Computed values

ScGaAl$_2$O$_6$ (scandium gallium aluminum oxide) in R3, rhombohedral, +4.5% (0001) biaxial strain
functional: PBE
lowest optical-branch frequency at the BZ center (negative for an imaginary mode): 170.6 cm-1

SrCaZrFeO$_6$ in F$\bar{4}$3m, cubic
functional: PBEsol
magnetization M: 0.20 Bohr magnetons per atom

In$_2$GaAsSb$_2$ in P3m1, trigonal
functional: PBEsol
calculated band gap E$_g$: 0.00 eV

L10 NiZn, uniaxial strain ε = -0.5% along [110]
functional: PBE
lowest optical-branch frequency at the BZ center (negative for an imaginary mode): 204.7 cm-1

YCo4Si in P-6m2
functional: PBE+D2
N(E) within ~0.2 eV of E$_F$: 1.155 states/eV per atom
spin polarization near E$_F$: -63.28 %
max. atomic spin moment m$_s$: 1.500 Bohr magnetons
experiment: YCo4Si (hexagonal CaCu5-type, P6/mmm): ordered moment = 0.56 μB (for Co, 5 K, powder neutron diffraction)

SnO (tin oxide) in Pmn2$_1$, orthorhombic, -3% (010) biaxial strain
functional: HSE03
calculated lowest direct bandgap: 2.334 eV
experiment: unstrained SnO (P4/nmm): smallest direct gap = 2.27 eV

cubic perovskite CsHgF3 in Pm-3m
functional: GLLB-SC
calculated lowest direct bandgap: 4.277 eV

ordered InSe$_{0.5}$S$_{0.5}$ in Pmn2$_1$, orthorhombic
functional: PBEsol
average electron effective mass: 0.19 m_e

Rh-Al compound RhAl in Pm$\bar{3}$m, cubic, lattice fixed to that of RhIn
functional: PBE
remark: doubtful
average Fermi velocity: 3.651 10⁵ m/s

ordered Co$_2$In$_{1.5}$Al$_{3.5}$ in P6$_3$/mmc, hexagonal
functional: PBE
unit-cell parameter a: 8.024 Å
lattice constant c: 7.666 Å

Sc$_5$AlN$_6$ (scandium aluminum nitride) in P2/m, monoclinic
functional: PET-MAD-S 1.6 (machine-learned potential)
remark: without LO-TO splitting
highest-frequency Γ mode without LO–TO splitting: 705 cm-1

MgSiO3 in Cm
functional: LAK
calculated lowest direct bandgap: 2.200 eV
experiment: MgSiO3 (enstatite, Pbca): band gap = 8.8 eV (300 K, normal-incidence specular reflectance)

V2MnCoAs2 in R3m
functional: PBE+U
hole effective mass m$_h$* harmonically averaged over directions: 0.828 m_e

BaSb$_2$ (barium antimonide) in P2$_1$/m, monoclinic, +3% biaxial strain parallel to (001), zero out-of-plane strain
functional: SCAN
calculated band gap E$_g$: 0.00 eV

Cd2ReC2 in Imm2
functional: PBE
remark: doubtful: it includes the strain energy of another functional's geometry
formation energy: 1.02 eV/atom

rock-salt AlN
functional: r2SCAN
G$_H$: 239.9 GPa
Young's modulus (Voigt–Reuss–Hill average): 558.5 GPa
elastic constant C$_{11}$: 472.0 GPa
elastic constant C$_{12}$: 179.7 GPa
elastic constant C$_{44}$: 334.3 GPa
experiment: AlN (P63mc): shear modulus = 126 GPa (ceramic, hot-pressed), Young's modulus = 308 GPa (ceramic, 298 K, dense)